Computed values

Calculations on trigonal Pb2CdS3 (space group P-3m1, no. 164) with PET-OMat-S (machine-learned potential) yield a volume of 25 Å³/atom.
With r2SCAN, we obtain for Co2TaSi2 (space group I4/mmm) a volume of 12 Å³/atom.
With PBEsol, we obtain for monoclinic NaLiSrBr4 (space group Cm, no. 8) a volume of 31 Å³/atom.
Calculations on rhombohedral ordered In0.5Ga0.5N (space group R-3m, no. 166) (pressure: 1.5 GPa) with r2SCAN yield a volume of 11 Å³/atom.
Calculations on GeO2 (space group Pa-3) with LDA yield a volume of 9 Å³/atom. Measurements on GeO2 (P42/mnm) find a volume of 9.20 Å³/atom (diffraction).
With PBEsol, we obtain for orthorhombic ordered In0.4Al0.6As (space group Imm2, no. 44) a volume of 25 Å³/atom.
Calculations on hexagonal ThTl2F6 (space group P-62m, no. 189) with r2SCAN yield a volume of 17 Å³/atom.
Calculations on Ni3Sn-type Ti3In with OFR2 yield a volume of 18 Å³/atom.